DFT results

When CuGaO2 [Pna2_1] is calculated with HSE06, the calculated Eg (direct) is 1.280 eV and the median optical excitation energy is 6.897 eV. Experimentally, CuGaO2 (Pna21) has a band gap of 1.47 eV (powder, diffuse reflectance absorption edge). We ran HSE06+D3(BJ) on C7H3F2As [P2_1/m] and found that its calculated Eg (direct) is 3.289 eV. When Zr5SSe9 [P3m1] (at 3 GPa) is calculated with HSE06+D3, the calculated Eg (direct) is 1.424 eV. When HgCl2 [Cmc21] is calculated with r²SCAN+rVV10, the calculated Eg (direct) is 3.288 eV. As measured, HgCl2 (Pnma) has a band gap of 4.4 eV. When MgCd2Zn3S6 [P3m1] (+1% biaxial strain in the (11-20) plane) is calculated with HSE06, the calculated Eg (direct) is 2.479 eV, the reciprocal of the direction-averaged inverse hole effective mass is 0.641 m_0, the E(ε) − E(0) is 1.393 meV/atom and the ⟨σ∥⟩ (tension positive) is 1.145 GPa. We ran HSE06+D3(BJ) on AgC4N3 [Ima2] (+0.8% biaxial strain in the (010) plane) and found that its calculated Eg (direct) is 4.788 eV. When Mg2Cd5Se7 [R3m] is calculated with HSE06, the calculated Eg (direct) is 1.879 eV. We ran HSE12s on GaInAs2 [Pmc21] and found that its calculated Eg (direct) is 0.829 eV. In the lab, Ga0.5In0.5As (alloy, F-43m) shows a band gap of 0.75 eV. We ran HSEsol on GeSb4S7 [P-3m1] and found that its calculated Eg (direct) is 0.717 eV. We ran rVV10 on ScSbSeTe2 [R3m] and found that its calculated Eg (direct) is 0.512 eV. We ran evGW0@r²SCAN on InSc2Al4N7 [R3m] (+2% biaxial strain in the (0001) plane, other dimensions held) and found that its calculated Eg (direct) is 2.740 eV. We ran HSE06 on MgSn5Se6 [C2/m] (+3.6% shear strain between [100] and [010]) and found that its calculated Eg (direct) is 0.645 eV, its E(ε) − E(0) is 2.241 meV/atom and its σ_shear is 0.797 GPa.